Computed values

Ba2HfZrO6 (P4/mmm) | SevenNet-0 (machine-learned potential) | bulk modulus: 157 GPa
InGaN2 (No. 115) | PET-OMat-S (machine-learned potential) | bulk modulus: 140 GPa
Pb2ZrTiO6 (No. 25), started as Pmm2 | MACE-MPA-0 (machine-learned potential) (remark: doubtful: the cell is unstable against strain in DFT) | bulk modulus: 64 GPa [lab value: PbZr0.5Ti0.5O3 (alloy): bulk modulus = 76 GPa (ceramic, sample possibly porous)]
ZrGe5N8 (R-3m) | SevenNet-l3i5 (machine-learned potential) | bulk modulus: 192 GPa
ScF3 (No. 221) | PBEsol | bulk modulus: 97 GPa [lab value: bulk modulus = 60 GPa (powder, high-pressure diffraction in silicone oil)]
In4AlAs2Sb3 (R3m) | PET-OMAD-S+D3(BJ) (machine-learned potential) | bulk modulus: 52 GPa
CuZnO2 (No. 160) | MACE-MPA-0 (machine-learned potential) | bulk modulus: 119 GPa
YAu2 (P6/mmm), at 3 GPa | MACE-MPA-0 (machine-learned potential) | bulk modulus: 109 GPa
TiNiAl2 (No. 225) | MACE-MPA-0 (machine-learned potential) | bulk modulus: 150 GPa
Cd4HgTe5 (No. 8) | Stillinger-Weber (force field) | bulk modulus: 43 GPa
In2AlP2As (P3m1) | PBE | bulk modulus: 61 GPa
Ga2AlAs3 (No. 21) | GFN1-xTB (tight binding) | bulk modulus: 59 GPa
alpha-Sn (Fd-3m) | GFN1-xTB (tight binding) | bulk modulus: 59 GPa [lab value: bulk modulus = 42.6 GPa (α (diamond cubic))]
PbSi5N8 (No. 6) | PET-OMAD-S (machine-learned potential) | bulk modulus: 165 GPa
L12 TaIr3 (Pm-3m) | PET-OMAD-S (machine-learned potential) | bulk modulus: 323 GPa
Zn4SeO7 (F-43m) | PET-MAD-S 1.6 (machine-learned potential) | bulk modulus: 136 GPa
Na3AuBr4 (No. 139) | PET-OMAD-S (machine-learned potential) | bulk modulus: 24 GPa
GeSi4 (No. 166) | GFN1-xTB (tight binding) | bulk modulus: 82 GPa
VCr2Sn (No. 225) | LDA (remark: doubtful) | bulk modulus: 184 GPa
Ag2CuSn (No. 156) | PET-OMat-S (machine-learned potential) | bulk modulus: 76 GPa
Pd2AuAg (No. 25) | EAM (force field) | bulk modulus: 163 GPa
InN | PBEsol | bulk modulus: 136 GPa [lab value: bulk modulus = 126 GPa (wurtzite)]
ZrVSi2 (No. 26) | MACE-MPA-0 (machine-learned potential) | bulk modulus: 132 GPa
TiCrN (P3m1) | PET-OMat-S (machine-learned potential) | bulk modulus: 193 GPa